DFT results

[PBE+D3(BJ)] ZnSiN2 (P-6m2), under 3 GPa: average volume per atom = 11.2 Å³/atom
[PET-OMat-S (machine-learned potential)] Nb2Se8I (I422): average volume per atom = 28.7 Å³/atom
[DFT-r2SCAN] B3 ZrC: average volume per atom = 16.5 Å³/atom [measured: ZrC (Fm-3m): volume = 12.98 Å³/atom (298 K, diffraction)]
[DFT (LDA)] Zr2TiS6 (P-3m1): average volume per atom = 17.2 Å³/atom
[CHGNet 0.3.0 (machine-learned potential)] Ag (Im-3m): average volume per atom = 18.0 Å³/atom [measured: Ag (Fm-3m): volume = 16.87 Å³/atom (diffraction)]
[r2SCAN+D3(BJ)-ATM] wurtzite ZnS (P6_3mc): average volume per atom = 19.4 Å³/atom [measured: volume = 19.81 Å³/atom (diffraction)]
[optB88-vdW] NbMoPt6 (P-6m2), -1% uniaxial strain along [0001]: average volume per atom = 15.8 Å³/atom
[DFT-PBEsol] LuGaO3 (P3m1) (remark: doubtful): average volume per atom = 11.9 Å³/atom
[DFT-PBE] BC2N (P222_1), under 4 GPa: average volume per atom = 5.9 Å³/atom
[DFT-PBE] NiAs-type MnSe (P6_3/mmc): average volume per atom = 19.1 Å³/atom [measured: MnSe (P63mc): volume = 24.70 Å³/atom (diffraction)]
[DFT-PBE] cubic SrTiO3 (Pm-3m): average volume per atom = 12.2 Å³/atom [measured: volume = 11.91 Å³/atom (diffraction)]
[DFT-PBE] ordered Ge1.5Si1.5N4 (R3), (10-10)-plane biaxial strain: +2.4%: average volume per atom = 11.0 Å³/atom